Simulation summary

formula, symmetry, system, experiment, functional, remark, magnetic moment [μ_B/atom]
MnCo2Sn, Fm-3m, -, "saturation moment per atom = 1.24 μB (low temperature compared to Tc, SQUID magnetometry)", GGA-PBEsol, -, 1.25
Sr2IrRuFe2Sn4, C222, -, -, r²SCAN, -, 0.57
TiAlH6, R-3, lattice parameters set to CrAlH6 values, -, BEEF-vdW, -, 0.12
OsNO2F6, Cmmm, under 6 GPa, -, r2SCAN+D3(BJ), -, 0.30
WMnCrAl, F-43m, -, -, HSE, -, 1.39
HfCo2Ag, P4/mmm, on the lattice of HfCo2Cu, -, BEEF-vdW, -, 0.20
manganese aluminum boride MAB phase, -, under uniaxial strain of +2% in the [100] direction, -, HSE, -, 0.20
FePtNi10, C2/m, under uniaxial strain of -2.4% in the [010] direction, -, DFT-LDA, -, 0.76
FeAgNi, I4mm, lattice parameters set to FeRhNi values, -, GGA-PBEsol, -, 1.05
SrMnGe, P4/nmm, under uniaxial strain of +2% in the [001] direction, -, OFR2, -, 0.78
MnGa2S3O, P1, -, -, HSE, -, 0.71
TaCo3, I4/mmm, -, -, r2SCAN+rVV10, -, 0.73
CrNi2Pd, P4/mmm, -, -, LDA+SOC, -, 0.55
TiCu3, I4/mmm, lattice parameters set to TiAl3 values, -, GGA-PBEsol, -, 0.13
cobalt metastannate, R-3, -, -, DFT-LDA, -, 0.60
HfV3O8, Immm, -, -, DFT-LDA, -, 0.25
Sr2NiI6, C2/m, -, -, rVV10, -, 0.22
FeMn4, I4/m, -, -, optB86b-vdW, -, 0.00
CrMn2Ni, P4/mmm, under uniaxial strain of -0.75% in the [100] direction, -, DFT-LDA, doubtful, 1.14
CrAuTe4, P2/m, -, -, optPBE-vdW, not the ground state, 0.48
Cr6ZnSi, P4/mmm, -, -, rMS-RPBEl, doubtful, 0.75
Co2FeSi, Fm-3m, -, "saturation moment per atom = 1.48 μB (1.8 K, SQUID magnetometry)", HSE, -, 1.50
AgNi7, P4/mmm, -, -, r2SCAN+rVV10, -, 0.61
NiSnF6, R-3, under 5 GPa, -, WC+U, -, 0.25
ScRuCo2C, P4/mmm, +1% biaxial strain in the (001) plane, -, GGA-PBEsol, -, 0.19
GdCuMnGe2, I-4m2, -, -, r²SCAN, -, 2.18
Ni2Al, Fd-3m, on the lattice of Ni2In, -, optB88-vdW, -, 0.00
GdNbO4, I41/amd, on the lattice of GdVO4, -, HSE, -, 1.17
Ce2TeH4, R-3m, -, -, AM05, -, 0.29
TaMoCo6, P-6m2, lattice parameters set to TaMoRh6 values, -, PBEsol+SOC, doubtful, 0.36
Sc4ZrTi3In4, C2/m, -, -, HISS, doubtful: the cell isn't fully relaxed, 0.68
MgVO3, Cmcm, -, -, r²SCAN, -, 0.20